First-principles data

Q: What does MACE-MPA-0 (machine-learned potential) give for Mn2FeZnC [P4/mmm] (-0.8% uniaxial strain along [001])?
A: The volume is 11 Å³/atom.

Q: What does DFT (PBE) give for orthorhombic aluminium tantalate (AlTaO4) [Pbcn] (under biaxial strain of -2% in the (100) plane)?
A: The electron band mass is 0.92 m_0.

Q: What does DFT (PBE) give for cubic ZnCdGa4O8 [F-43m] (at 2.5 gigapascals)?
A: The calculated direct band gap is 2.197 eV.

Task: estimate the MACE-MPA-0 (machine-learned potential) result for Al4GeO8 [C2/m].
Answer: Hill shear modulus 95.36 GPa, Young's modulus (Voigt–Reuss–Hill average) 240.9 GPa, VRH Poisson's ratio 0.263, polycrystalline longitudinal elastic wave velocity v_l 8.764 km/s, polycrystalline transverse sound velocity 4.970 km/s and Debye temperature Θ_D from the average sound velocity 758.4 K

Task: estimate the RPBE result for hexagonal BaVSe3 (spin-polarized, FM).
Answer: DOS within ~0.2 eV of E_F 0.729 states/eV per atom, near-E_F spin polarization 69.34 % and highest spin moment of any atom 1.170 μ_B

Task: estimate the PBE+U result for tetragonal LiAgMnF4 [P4122].
Answer: highest spin moment of any atom 4.670 μ_B

Q: What does DFT (PBEsol) give for pyrite FeS2 [Pa-3] (remark: without LO-TO splitting)?
A: The top zone-centre optical mode is 441 1/cm.
Experiment gives it a highest zone-centre phonon of 430 cm⁻¹ (pyrite, cubic, single crystal, 300 K, micro-Raman).

Q: What does MACE-MPA-0 (machine-learned potential) give for tetragonal Ag2TaNbO6 [P4/m]?
A: The incompressibility is 160 GPa.

Q: What does r2SCAN meta-GGA give for cubic calcium hexaboride (CaB6) [Pm-3m]?
A: The volume is 10 Å³/atom.
Measurements on it find a volume of 10.17 Å³/atom (diffraction).

Task: estimate the SCAN result for orthorhombic SiSn [Pmma] (under biaxial strain of -2.4% in the (001) plane) (remark: without LO-TO splitting).
Answer: top zone-centre optical mode 444 1/cm

Q: What does PBE+D3 give for rhombohedral caesium dichloroiodide (CsICl2) [R-3m] (applied [0001]–[1-100] shear of +4.5%)?
A: The calculated direct band gap is 2.197 eV.

Task: estimate the GFN1-xTB (tight binding) result for rhombohedral GeBi2Te4 [R-3m] (under biaxial strain of -1% in the (0001) plane) (remark: without LO-TO splitting).
Answer: top zone-centre optical mode 184 1/cm
When unstrained GeBi2Te4 (R-3m) is measured, the highest zone-centre phonon is 152 cm⁻¹ (single crystal, 300 K, Raman scattering).

Task: estimate the DFT-LDA result for cubic boron nitride (BN) [F-43m].
Answer: ΔE (vs. P63/mmc phase) -63.10 meV per atom

Q: What does DFT (PBEsol) give for InGa4Sb5 [R3m] (-1.5% uniaxial strain along [0001], other dimensions held)?
A: The average distance from each atom to its closest neighbor is 2.641 Å, the minimum first-shell coordination distance d_min of Ga is 2.620 Å and the longest Ga bond length in the first coordination shell is 2.660 Å.

Q: What does DFT (PBE) give for zinc-blende InAs [F-43m] (-1% biaxial strain in the (001) plane)?
A: The volume is 29 Å³/atom.
Experimentally, unstrained InAs (F-43m) has a volume of 27.79 Å³/atom (diffraction).

Task: estimate the optB88-vdW result for rhombohedral RbLaF4 [R-3m] (under biaxial strain of +0.8% in the (0001) plane).
Answer: volume 19 Å³/atom
Measurements on unstrained RbLaF4 (Pnma) find a volume of 16.84 Å³/atom (295 K, diffraction).